Q: What does r²SCAN+rVV10 give for Sn3CuO4 (P4mm) (-2.4% biaxial strain in the (100) plane)?
A: The calculated band gap is 0.0 eV.

As measured, SiC (α, P63mc) has a band gap of 3.03 eV (0 K, indirect).
Q: What does HSE06@PBE give for 14H-SiC?
A: The calculated band gap is 2.7 eV.

Task: estimate the HSE06 result for BiIn3O6 (R3) (+2% biaxial strain in the (0001) plane).
Answer: calculated band gap 2.8 eV

When unstrained Ba2ScTaO6 (Fm-3m) is measured, the band gap is 4.66 eV (powder, diffuse reflectance).
Task: estimate the B3LYP result for Ba2ScTaO6 (Pmm2) (-3% biaxial strain in the (010) plane, other dimensions held).
Answer: calculated band gap 2.7 eV

Q: What does PBE give for WMoTe4 (P-6m2) (-2.25% biaxial strain in the (0001) plane)?
A: The calculated band gap is 0.6 eV.

As measured, unstrained RuSi0.5Ge0.5 (alloy, P213) has a band gap of 0.2 eV (electrical transport).
Task: estimate the r²SCAN+rVV10 result for Ru2GeSi (P21) (+0.5% biaxial strain in the (001) plane).
Answer: calculated band gap 0.2 eV

Task: estimate the PBE result for a two-dimensional structure of WTe2 (-3% uniaxial strain along a shortest lattice vector).
Answer: calculated band gap 1.2 eV

Q: What does HSE06@PBE give for Mg5HgTe6 (P3m1) (on the lattice of Cd5HgTe6)?
A: The calculated band gap is 1.7 eV.

Task: estimate the PBE result for VTaSi2 (Pmmm) (at 5 GPa).
Answer: calculated band gap 0.0 eV

Task: estimate the HSE06@PBE result for a two-dimensional structure of GeGaSbSe4.
Answer: calculated band gap 0.6 eV

Task: estimate the GFN1-xTB (tight binding) result for AgCuCl2 (P3m1) (+2.4% biaxial strain in the (0001) plane).
Answer: calculated band gap 1.8 eV

As measured, BaTiO3 (P4mm) has a band gap of 3.3 eV (perovskite, approximate).
Q: What does HSE06 give for tetragonal BaTiO3 (P4mm)?
A: The calculated band gap is 3.3 eV.

Q: What does SCAN give for BiAlO3 (Cm)?
A: The calculated band gap is 2.1 eV.

Task: estimate the r2SCAN result for Re6IrPd (P-6m2).
Answer: calculated band gap 0.0 eV

When CdSnO3 (Pnma) is measured, the band gap is 3.0 eV (powder).
Task: estimate the PBE+D3(BJ) result for CdSnO3 (Pnma).
Answer: calculated band gap 0.6 eV

Task: estimate the mBJ result for CuAu-ordered AlGaAs2.
Answer: calculated band gap 1.7 eV

Experimentally, SnO2 (P42/mnm) has a band gap of 3.6 eV (n-type).
Q: What does PBE0@PBE give for SnO2 (P63mc) (+4.5% biaxial strain in the (0001) plane, other dimensions held)?
A: The calculated band gap is 3.0 eV.

Measurements on Ga2PAs (alloy, F-43m) find a band gap of 2.0 eV (300 K).
Task: estimate the PBEsol result for Ga2PAs (P3m1).
Answer: calculated band gap 0.8 eV

Experiment gives CaI2 (P-3m1) a band gap of 6.0 eV.
Q: What does GW (G₀W₀@LDA) give for CaI2 (Pnnm)?
A: The calculated band gap is 5.5 eV.

Q: What does PBE give for Ti2IrPdSi4 (Pm) (+1.5% uniaxial strain along [010], other dimensions held)?
A: The calculated band gap is 0.0 eV.

Q: What does LDA give for HgBe2S3 (P63mc)?
A: The calculated band gap is 0.9 eV.

Q: What does GW (G₀W₀@LDA) give for alpha-CsPbBr3 (at 2 GPa)?
A: The calculated band gap is 2.4 eV.

Q: What does r²SCANh give for TaVO5 (P21/m) (at 10 GPa)?
A: The calculated band gap is 2.7 eV.

Task: estimate the r²SCAN+rVV10 result for Pb2Zr2N3F3 (Pmmm) (at 5 GPa).
Answer: calculated band gap 0.0 eV